Calculations on cubic CaF<sub>2</sub> (+3% biaxial strain in the (110) plane) with DFT-PBEsol yield a lowest optical phonon at the zone centre (negative if imaginary) of 196.8 cm⁻¹, a mean lattice thermal conductivity at 300 K of 5.167 W/(m K) and a mean lattice thermal conductivity at 300 K with a single isotope of each element of 5.180 W/(m K). Experiment gives unstrained CaF2 (Fm-3m) a thermal conductivity of 9.76 W/(m K) (300 K). Calculations on InGa3PSb3 (R3m) with DFT-r2SCAN yield a formation energy of -0.23 eV per atom. Calculations on MgNi<sub>2</sub>In (P6<sub>3</sub>/mmc) with HSE12 yield a density of states within about 0.2 eV of the Fermi level of 0.437 states/eV per atom. Calculations on CsLiZnS2 (I-4m2) with DFT-HSE06 yield a highest zone-centre vibration of the computed cell of 427.1 cm⁻¹. Calculations on Ta3Ru (Fm-3m) (on the lattice of Ta3Nb) with DFT-HSE06 yield a calculated band gap of 0.00 eV. With SevenNet-l3i5+D3(BJ) (machine-learned potential), we obtain for ZnCdAl<sub>2</sub>Br<sub>8</sub> (P1) (remark: without LO-TO splitting) a highest zone-center phonon of 427 cm⁻¹. Calculations on TiAg (P-3m1) (2 + 2 superlattice) with DFT-PBEsol yield a density of 7.743 g/cm³, a mean distance to the nearest neighbour of 2.804 Å, a lattice constant a of 2.889 Å, a lattice constant c of 9.240 Å, a mean distance from Ti to its 12 nearest neighbours of 2.846 Å and a mean distance from Ag to its 12 nearest neighbours of 2.893 Å. Calculations on Ni<sub>5</sub>Pb (Cmmm) with DFT-HSE06 (remark: doubtful: it relaxed to a cell whose proportions differ from the given one's by over 8%) yield a density of states within about 0.2 eV of the Fermi level of 0.282 states/eV per atom, a spin polarisation near the Fermi level of -14.02 % and a largest spin moment on one atom of 0.972 μB. Calculations on BaSr<sub>5</sub>Mg<sub>2</sub>Ag<sub>4</sub> (I4/mmm) with DFT-PBEsol yield a bulk modulus of 27 GPa. Calculations on MgNi<sub>2</sub>Ga (P4/mmm) with DFT-PBEsol yield a bulk modulus of 135 GPa. With DFT-r2SCAN, we obtain for B20 FeSi (+3% biaxial strain in the (001) plane) an energy relative to the unstrained cell of 26.82 meV/atom and a mean in-plane stress, positive in tension of 12.75 GPa. Calculations on MgO<sub>2</sub> (Pa-3) (-1% biaxial strain in the (001) plane) with DFT-HSE06 yield a calculated smallest direct gap of 6.325 eV. Experiment gives MgO2 (Pa-3) an optical gap of 4.41 eV (nanostructure, UV-Vis absorption).